Calculated properties

K<sub>2</sub>CrOCl<sub>5</sub> (Cm) was studied in PET-OMat-S (machine-learned potential) (remark: without LO-TO splitting), where its highest Γ-point phonon frequency equals 806 cm^-1.

Within SevenNet-l3i5 (machine-learned potential), HfTaMoRu (P4mm) (remark: without LO-TO splitting) is found to have a highest Γ-point phonon frequency of 157 cm^-1.

Ga<sub>4</sub>AlBN<sub>6</sub> (R3) (uniaxial strain ∥ [0001]: -1%) was studied in DFT (r2SCAN), where its strain-induced change in total energy equals 1.229 meV per atom and its longitudinal stress in uniaxial tension (+) or compression (−) equals -3.860 GPa.

Within hybrid DFT (HSE06), Ba<sub>2</sub>Cu<sub>3</sub>AgO<sub>4</sub> (C2/m) (P = 1.5 GPa) is found to have a computed energy gap of 2.89 eV.

Within DFT (PBEsol), RuRh (P-6m2) is found to have a V/N of 13.4 Å³/atom.

Cu3In (Pm-3m) (on the lattice of Ag3In) was studied in DFT (r2SCAN), where its average nearest-neighbour interatomic distance equals 2.962 Å and its average Cu-site bond length (12 nearest neighbors) equals 2.962 Å.

calcium orthostannate (Pbam) was studied in PET-OMat-S+D3(BJ) (machine-learned potential), where its V/N equals 13.2 Å³/atom. In experiments on it, the volume is 13.02 Å³/atom (diffraction).

Within HSE06+D3(BJ), InAlSe<sub>3</sub> (C2/m) (remark: doubtful) is found to have an electron band mass of 0.18 m0.

Within DFT (PBEsol), MgBePb2As4 (I-4) is found to have a C<sub>44</sub> of 30.97 GPa, a Voigt-Reuss-Hill Poisson ratio ν<sub>VRH</sub> of 0.308, a v<sub>L</sub> (polycrystal) of 3.720 km/s, a polycrystalline transverse sound velocity of 1.958 km/s and a θ<sub>D</sub> from the mean sound velocity of 220.4 K.

Zn2ZrO4 (Imma) was studied in HISS, where its V/N equals 11.7 Å³/atom.

Within PET-OMat-S (machine-learned potential), WRuSiGe<sub>3</sub> (Amm2) is found to have a formation energy per atom of 0.02 eV per atom.

Within r²SCAN-L, Zn<sub>3</sub>Si (P6<sub>3</sub>/mmc) (remark: doubtful: it relaxed to a cell whose proportions differ from the given one's by over 8%) is found to have a formation energy per atom of 0.29 eV per atom.

Within r²SCAN+D3(BJ), Cd<sub>2</sub>Al<sub>2</sub>Se<sub>5</sub> (P-3m1) is found to have an electron band mass of 0.16 m0.

chlorotrifluoromethane (Cmc2<sub>1</sub>) (P = 6 GPa) was studied in HSE06+BSE, where its exciton binding energy (lowest direct state) equals 3.489 eV, its E<sub>opt</sub> (first bright exciton) equals 7.265 eV and its 589 nm refractive index with excitonic contributions included equals 1.621.

ordered HgSe<sub>0.25</sub>Te<sub>0.75</sub> (I-42m) was studied in DFT (PBEsol), where its isotropic shear modulus μ (Hill approximation) equals 14.11 GPa, its Young's modulus E in the Hill approximation equals 38.26 GPa, its C<sub>11</sub> equals 54.73 GPa, its C<sub>12</sub> equals 38.93 GPa, its C<sub>13</sub> equals 38.92 GPa and its C<sub>33</sub> equals 54.51 GPa.

Within r²SCAN+rVV10, Ru3IrGa4 (Im-3m) is found to have a density of states within about 0.4 eV of the Fermi energy of 0.659 states/eV per atom.

2H-tungsten diselenide (P6<sub>3</sub>/mmc) (+3.6% [11-20]/[1-100] shear strain) was studied in rVV10, where its strain-induced change in total energy equals 5.927 meV per atom and its σ<sub>shear</sub> equals 2.448 GPa.

FeIr<sub>2</sub> (P-3m1) was studied in HISS, where its net magnetization equals 1.61 Bohr magnetons per atom.

Within HISS, MnRh<sub>2</sub>Al<sub>3</sub> (P4/mmm) (+0.75% (001) biaxial strain) is found to have a net magnetization of 0.54 Bohr magnetons per atom.

Within TPSSh, ordered Ga<sub>0.5</sub>Al<sub>0.5</sub>N (R-3m) (P = 1.5 GPa) is found to have a computed min. direct gap of 3.950 eV.

Within hybrid DFT (HSE06), ordered Mg<sub>0.75</sub>Hg<sub>0.25</sub>S (P-43m) (uniaxial strain ∥ [001]: -0.75%) is found to have a computed min. direct gap of 2.864 eV.

YLa<sub>2</sub>Ga<sub>3</sub> (P4/mmm) was studied in r²SCAN+SOC, where its V/N equals 25.4 Å³/atom.

Within DFT (PBEsol), V2Co (I4/mcm) is found to have a C<sub>33</sub> of 401.8 GPa, a C<sub>44</sub> of 74.15 GPa, a Voigt-Reuss-Hill Poisson ratio ν<sub>VRH</sub> of 0.357, a v<sub>L</sub> (polycrystal) of 6.624 km/s, a polycrystalline transverse sound velocity of 3.127 km/s and a θ<sub>D</sub> from the mean sound velocity of 455.0 K.

Within DFT (r2SCAN), In5Al2GaN8 (Cm) is found to have a density of 6.179 g/cm³, an average nearest-neighbour interatomic distance of 1.998 Å, a lattice parameter a of 22.15 Å, a length of lattice vector b of 3.361 Å, a length of lattice vector c of 5.871 Å and a β (conventional cell) of 95.19 degrees.